Calculated properties

Crystal & Space group & Case & Functional & Result & lab value \\
\hline
Sc-Pd-Sn compound ScPdSn & No. 216 & neutral Sn monovacancy (V_Sn), tin chemical potential at its upper limit & LDA & formation enthalpy 3.06 eV & - \\
Y-Ru-Ir compound Y₂RuIr & No. 225 & - & r2SCAN & magnetic moment 0.00 Bohr magnetons per atom & - \\
Ge₂TeSe & No. 160 & - & HSEsol & atomic volume 24.4 Å³ per atom & - \\
NaSr₂YCu₂Zn₂ & No. 187 & - & r²SCAN+rVV10 & D_calc 3.97 g/cm^3; formation energy ΔEcp relative to the most competing phases 32 meV per atom; cohesive energy Ec 2.79 eV/atom; DOS at EF 0.60 per eV per atom & - \\
CdIn2S4 & Imma & (110) surface & r2SCAN & surface energy γ 0.48 J m⁻² & - \\
platinum gallium silicide (Pt₃Ga₂Si₄) & No. 44 & (010) surface & r2SCAN & surface energy γ 1.21 J m⁻² & - \\
Ta-Co-Pd compound Ta₃Co₂Pd₂ & No. 139 & - & r2SCAN & largest atom-resolved magnetic moment 1.71 μ_B; saturation magnetisation μ_0M_s 0.00 T; spin polarization ratio at the Fermi energy (absolute value) 0.00 %; FM stabilisation energy against the most favourable competing order -19 meV per magnetic atom & - \\
copper indium tin sulfide (CuInSnS₄) & No. 74 & - & HSE06 & calculated Eg^dir 1.50 eV; calculated band gap in the presence of spin-orbit coupling 1.32 eV & CuInSnS4 (I-4): band gap 1.4 eV (nanostructure, UV-vis absorption); CuInSnS4 (alloy, Fd-3m): band gap 1.58 eV (80 K, photoluminescence) \\
Ba3Y4O9 & R3 & - & HSE06 & magnetic moment 0.00 Bohr magnetons per atom & - \\
samarium cobalt phosphide (SmCo₂P₂) & No. 129 & - & r2SCAN & elastic shear modulus 93 GPa; Young's modulus 234 GPa & - \\
barium molybdenum telluride (BaMo₃Te₃) & No. 176 & - & r²SCAN+rVV10 & magnetic moment 0.00 Bohr magnetons per atom & - \\
Hf8GeSi7 & Pm & - & r2SCAN & elastic shear modulus 99 GPa; Young's modulus 245 GPa & - \\